Calculated properties

With DFT-PBEsol, we obtain for the (100) surface of Fe4Co in C2/m (6.9 Å film) (remark: doubtful) a density of states within about 0.2 eV of the Fermi level of 1.927 states/eV per atom.

Calculations on trigonal Mg3Cd3TeS5 in P31m, No. 157 with DFT-PBE yield a density of 3.711 g/cm³, a mean distance to the nearest neighbour of 2.534 Å, a lattice constant a of 7.273 Å, a lattice constant c of 6.819 Å, a mean distance from S to its 4 nearest neighbours of 2.529 Å and a mean distance from Te to its 4 nearest neighbours of 2.804 Å.

With SCAN, we obtain for the (001) surface of rock-salt SnSe in Fm-3m (9.0 Å film) an ionization potential of 4.18 eV. In the lab, SnSe (orthorhombic (GeS-type, Pnma)) shows an ionisation energy of 4.92 eV ((100) face, XPS secondary cut-off).

Calculations on the (0 1 0) surface of orthorhombic HfTa2C3 in Immm, No. 71 (6.7 Å thick layer) with DFT-PBEsol (remark: doubtful) yield a density of states within about 0.2 eV of the Fermi level of 0.212 states/eV per atom.

With PW91, we obtain for the (0 0 1) surface of cubic magnesia (MgO) in Fm-3m, No. 225 (17.0 Å thick layer) (remark: doubtful: it includes the strain energy of another functional's geometry) a surface energy of 0.90 J/m². When it is measured, the surface energy is 1.15 J/m² (rock-salt, (001) face).

With DFT-PBEsol, we obtain for rhombohedral ZnSiSb2 in R3m, No. 160 (remark: doubtful: it includes the strain energy of another functional's geometry) an energy of formation of 0.22 eV per atom.

With RPBE, we obtain for the (0 1 0) surface of orthorhombic Ta3CN2 in Amm2, No. 38 (18.4 Å thick layer) (remark: doubtful: it includes the strain energy of another functional's geometry) a surface energy of 2.95 J/m².

With MS2, we obtain for a sheet of PtPdSe2Te2 (remark: doubtful) an electron affinity of 3.79 eV.

Calculations on a 2D form of orthorhombic germanium monoselenide (layer number N = 1) with DFT (LDA) yield an electron affinity of 3.71 eV. As measured, GeSe (Pnma) has an electron affinity of 4.27 eV (ionisation energy less the band gap).

With HSE06@PBE, we obtain for the (11-20) surface of rhombohedral MgHgTe2 in R3m, No. 160 (4.6 Å thick layer) a calculated band gap of 2.64 eV.

With optB86b-vdW, we obtain for a neutral vacancy on the Ge sublattice (site 3 of 3) in monoclinic SnGe5Se6 in Pm, No. 6 (24-site supercell, all Δμ = 0 relative to the elemental phases) (remark: doubtful: it includes the strain energy of another functional's geometry) a defect formation energy of 0.58 eV.

With DFT-PBEsol, we obtain for a sheet of WSe2 an ionization potential of 5.14 eV.